Calculated properties

compound; symmetry; system; observed; functional; remark; result
InGaAl4N3P3; Cm; -; -; hybrid DFT (HSE06); -; computed Eg (direct) 1.219 eV
Sr4Bi2O; I4/mmm; -; -; vdW-DF3-opt1; -; V/N 30.6 A^3/atom
AlB2PAs2; Imm2; +1% uniaxial strain along [010]; -; DFT (PBEsol); -; "E(ε) − E(0) 1.011 meV/atom; stress along the uniaxial loading direction (positive for tension) 2.098 GPa"
TaSTe; F-43m, #216; -; -; DFT (r2SCAN); -; mean density of states in a window of roughly ±0.4 eV centred on EF 0.718 states/eV per atom
La2PtGe3; Imm2; -; -; DFT (PBEsol); -; θD from elastic constants 240.8 K
TaNbFe; Imma, #74; -; -; HISS; -; "mean density of states in a window of roughly ±0.2 eV centred on EF 0.440 states/eV per atom; shear modulus (VRH average) 77.87 GPa; VRH-averaged elastic modulus E 210.1 GPa; Poisson's ratio from the Hill-averaged bulk and shear moduli 0.349; longitudinal sound velocity vl (polycrystalline) 5.320 km/s; transverse acoustic velocity vT in polycrystalline form 2.562 km/s"
Mo2Ag2Cu; I4mm; +1.6% uniaxial strain along [001]; -; DFT (PBEsol); -; wavenumber of the lowest-lying optical phonon at the Brillouin zone centre (negative if imaginary) 77.53 cm⁻¹
WNbGeSi3; P4/mmm, #123; -; -; DFT (r2SCAN); -; "density ρ 8.348 g cm⁻³; mean NN distance 2.635 Å; cell parameter a 3.261 Å; c lattice constant 16.22 Å; average nearest-neighbor distance at the 10-coordinate Nb site 2.709 Å"
Zr3Pt3Ge2C; I-4m2, #119; -; -; DFT (LDA); -; formation enthalpy -0.50 eV atom⁻¹
VRuTaO6; P4_2nm, #102; -; -; DFT (PBEsol); -; magnetic moment 0.01 μB per atom
HfSnZrSe5Te; Cm, #8; -; -; r2SCAN+rVV10; doubtful: it includes the strain energy of another functional's geometry; formation enthalpy -1.07 eV atom⁻¹
Nb2AsP; Pmc21; -; -; DFT (PBEsol); -; wavenumber of the lowest-lying optical phonon at the Brillouin zone centre (negative if imaginary) 120.4 cm⁻¹
Pd3Ag; Pmm2, #25; -; -; hybrid DFT (HSE06); -; "mean density of states in a window of roughly ±0.2 eV centred on EF 0.676 states/eV per atom; average band velocity magnitude at EF 4.200 10⁵ m/s"
InAl2PN2; P3m1, #156; -; -; DFT (PBEsol); without LO-TO splitting; highest optical phonon frequency at Γ 722 cm⁻¹
CsCl-type CoSi; -; -1.5% (001) biaxial strain; unstrained CoSi (B20 cubic, P213): highest zone-centre phonon 423.4 cm⁻¹ (single crystal, 40 K, inelastic neutron scattering); PET-OMat-S (machine-learned potential); without LO-TO splitting; highest optical phonon frequency at Γ 276 cm⁻¹
MgZrCu4; F-43m, #216; -; -; DFT (PBEsol); -; V/N 14.1 A^3/atom
CoAl7; Fm-3m, #225; -; -; DFT (r2SCAN); -; mean density of states in a window of roughly ±0.2 eV centred on EF 0.504 states/eV per atom
MgZr3O; Pm-3m, #221; -; -; DFT (PBEsol); -; V/N 17.8 A^3/atom
LaLuS2; R-3m, #166; -; -; hybrid DFT (HSE06); -; "mean density of states in a window of roughly ±0.2 eV centred on EF 0.317 states/eV per atom; average band velocity magnitude at EF 7.201 10⁵ m/s"
Cs4BaSr3Bi4; I-42m, #121; -1.6% (001) biaxial strain; -; hybrid DFT (HSE06); without LO-TO splitting; highest optical phonon frequency at Γ 135 cm⁻¹
Hf3ZrC2N2; Cmmm, #65; -; -; DFT (PBEsol); -; "electron-phonon coupling constant λ 0.418; conduction-electron mean free path at 300 K 10.12 nm"
ZrMoSi6; P4/mmm, #123; constrained to the ZrMoAl6 lattice; -; DFT (r2SCAN); -; magnetic moment 0.07 μB per atom
KNaSnF6; P312, #149; -; -; SevenNet-0 (machine-learned potential); -; wavenumber of the lowest-lying optical phonon at the Brillouin zone centre (negative if imaginary) 65.32 cm⁻¹
Ta2NiSi2; Immm, #71; -; -; DFT (r2SCAN); -; V/N 13.9 A^3/atom
CsRbLi2BrCl3; Cm, #8; -; -; MS1; -; V/N 30.2 A^3/atom
BaNiGa2; R-3m, #166; constrained to the BaIrGa2 lattice; -; hybrid DFT (HSE06); -; "mean density of states in a window of roughly ±0.2 eV centred on EF 0.668 states/eV per atom; average band velocity magnitude at EF 4.744 10⁵ m/s"
brownmillerite Sr2In2O5; Ima2, #46; uniaxial strain ε = -1% along [001]; unstrained Sr2In2O5 (Ima2): volume 15.46 Å³/atom (diffraction); DFT (PBEsol); -; V/N 15.4 A^3/atom
L21 Co2MnSb; -; at 3 gigapascals; -; DFT (r2SCAN); -; "cell parameter a 5.942 Å; density ρ 9.327 g cm⁻³; mean NN distance 2.573 Å; minimum distance from Co to its nearest neighbors 2.573 Å; longest Co–X distance (X = first-shell neighbor) 2.573 Å; volume strain εV -1.592 %"
GaO; I4/mmm; -; -; M05-2X; -; computed Eg (direct) 5.973 eV
Ta2MoAlN2; P4/nmm; -; -; DFT (r2SCAN); -; mean density of states in a window of roughly ±0.4 eV centred on EF 0.290 states/eV per atom
Ba3GeO; Imma; -; Ba3GeO (orthorhombic inverse perovskite, Pnma): band gap 0.58 eV (ceramic, 300 K, diffuse reflectance); hybrid DFT (HSE06); -; computed Eg 0.31 eV
RhZnSn; F-43m, #216; -; -; PET-OMAD-S (machine-learned potential); -; formation enthalpy -0.31 eV atom⁻¹